formula	symmetry	system	theory	remark	result	observed
NbAl12	Im-3	-	PBEsol	-	volume 17.0 Å³ per atom	-
HfZrNbN3 (11-20)	P3m1	4.8 Å thick	PBEsol	-	work function 3.58 eV	-
α-SnSe	Pnma	2D sheet, 1-layer slab	LDA	-	ionization potential 4.66 eV	SnSe (orthorhombic (GeS-type, Pnma)): ionisation energy = 4.92 eV ((100) face, XPS secondary cut-off)
Bi	-	thin (11-20)-oriented layer, ca. 12 Å thick, outermost bismuth exchanged for tin	PBE	-	mean distance to the nearest neighbour 3.027 Å; height between the outermost atoms 8.711 Å; distance from a replaced site to the nearest atom of the rest of the film 3.015 Å	-
La2ReO5	P4/n	neutral O vacancy (site 3 of 4), 32 atoms/cell	PBEsol	-	mean outward shift of the defect site's first shell of neighbours 0.192 Å; largest shift of a host atom 0.198 Å	-
TiWO5 (100)	Pmn2_1	9.5 Å thick	PBE	-	mean distance to the nearest neighbour 1.786 Å; distance between the film's outermost nuclei 8.526 Å; shortest distance between two atoms 1.683 Å	-
alpha-MgCl2	R-3m	sheet, 2 layers	HSE06@PBE	-	calculated smallest direct gap 7.337 eV	bulk MgCl2 (R-3m): band gap = 9.2 eV
Li5Al4	P-3m1	(11-20) surface, 6.7 Å film	r²SCAN	doubtful: it includes the strain energy of another functional's geometry	surface energy 0.91 J/m²	-
monoclinic ZrO2 (010)	-	10.5 Å thick	LDA	-	electron affinity 1.84 eV	ZrO2 (phase not stated): electron affinity = 2.4 eV
berndtite (SnS2)	P-3m1	2D sheet, 4 layers thick	revPBE+D3(BJ)	-	cleavage energy 0.59 J/m²	-
AuCuSn2	Pnnm	-	PET-OMat-S (machine-learned potential)	-	shear modulus (Hill average) 34.41 GPa; Young's modulus (Hill average) 89.55 GPa	-
Ba2LaTaO6	C2/m	-	SevenNet-l3i5 (machine-learned potential)	-	volume 16.6 Å³ per atom	-
Ga2Al3P4As	Cm	neutral Ga-on-P antisite (site 3 of 4), 30-atom cell, from the pure elements	r²SCAN	doubtful: it includes the strain energy of another functional's geometry	defect formation energy 4.03 eV	-
MoSi2-type OsAl2	-	Zn-on-Al substitution, -1.6% biaxial strain in the (001) plane, 1/32 doping	r²SCAN	-	calculated widest gap near the Fermi level 0.466 eV; calculated gap between filled and empty levels 0.000 eV	-
NiAs-type ZrTe	-	I-on-Te substitution, 1 in every 18 substituted	PBEsol	-	density of states within about 0.4 eV of the Fermi level 0.487 states/eV per atom	-
TaMoS4	P-6m2	Cl-on-S substitution (next to 3 Mo), 25% Cl-doped	PBE+D3(BJ)	-	density of states within about 0.4 eV of the Fermi level 0.699 states/eV per atom	-
YPtGa (10-10)	P-62m	6.3 Å thick	r²SCAN	-	work function 3.07 eV	-
InGaAsSb	Pmm2	(100) surface, 10.9 Å film	LDA	-	electron affinity 4.34 eV	-
β-Si3N4	P63/m	(0001) surface, 7.3 Å film	RPBE+D3(BJ)	-	electron affinity 3.96 eV	Si3N4 (amorphous): electron affinity = 2.1 eV
LaIrSi3	I4mm	Al substituting for Si (5-fold site), 1 in 15	PBEsol	-	substitution energy 0.44 eV	-
SnSSe	C2/m	sheet, 1 layer	PET-OMAD-S+D3(BJ) (machine-learned potential)	-	cleavage energy 0.52 J/m²	-
ZnSiAsSb	-	thin (11-20)-oriented layer, ~8 Å thick, indexed on the ordered crystal's axes, outermost As replaced by Bi	HSE06+D3(BJ)	-	ionization potential 4.73 eV	-
MgZnO2	-	(001) film, about 11 Å thick	MS2	-	ionization potential 4.47 eV	-
MoSi2-type Zr2Pd	I4/mmm	-	LDA	-	calculated band gap 0.00 eV	-